First-principles data

SnGeSi4N8 in #6, +0.5% uniaxial strain parallel to [100] by r2SCAN -> electron band mass 0.44 m_e
Al5Mn2V in #139 by PBEsol+DMFT -> maximum dynamically screened moment of a d shell in the paramagnetic state 2.134 μ_B, maximum equal-time d-shell moment 2.670 μ_B
LaHfAgN in Cmcm by SevenNet-l3i5 (machine-learned potential) -> G_VRH 23.67 GPa, Young's modulus (Voigt–Reuss–Hill average) 64.65 GPa, Poisson's ratio from the Hill-averaged bulk and shear moduli 0.366, polycrystalline longitudinal sound velocity 3.472 km s⁻¹, vt (polycrystal) 1.597 km s⁻¹, elastic Debye temperature θD 198.5 K
antifluorite potassium hexabromoosmate by LDA -> magnetization M 0.22 μB/atom
TiK2N2 in #164 by HSE06 -> volume per atom 18.5 Å³ per atom
CaTeO4 (calcium tellurate) in #88 by PBEsol -> G_VRH 31.43 GPa, Young's modulus (Voigt–Reuss–Hill average) 83.92 GPa, stiffness matrix element C11 158.0 GPa, stiffness matrix element C12 78.62 GPa, stiffness matrix element C13 43.50 GPa
C10H5Cl2NO2 in P-1, at 2 GPa by r²SCAN+D3(BJ) -> volume per atom 10.1 Å³ per atom [measured: C10H5Cl2NO2 (P-1) at ambient pressure: volume = 11.82 Å³/atom (173 K, diffraction)]
GaTl2Cs3O6 in #12, (010) biaxial strain, ε = -0.75% by HLE16 -> electron band mass 0.42 m_e
W3Se4Te2 in #156, external pressure of 3 GPa by r²SCAN+D3(BJ) -> a 3.336 angstrom, c lattice constant 20.04 angstrom, calculated density 9.656 g cm⁻³, mean nearest-neighbour distance 2.584 angstrom, average distance from the W site to its 6 nearest neighbors 2.584 angstrom
Ge2Si11C in #44, external pressure of 3 GPa by SCAN+rVV10 -> electronic density of states near the Fermi level (within about 0.4 eV) 0.044 states/eV per atom
TiWSeS3, sheet by r²SCAN+rVV10 -> computed Eg 0.00 eV
Cd6S2Se3Te in #6, +0.8% uniaxial strain parallel to [001] by PBEsol+D3 -> electron band mass 0.06 m_e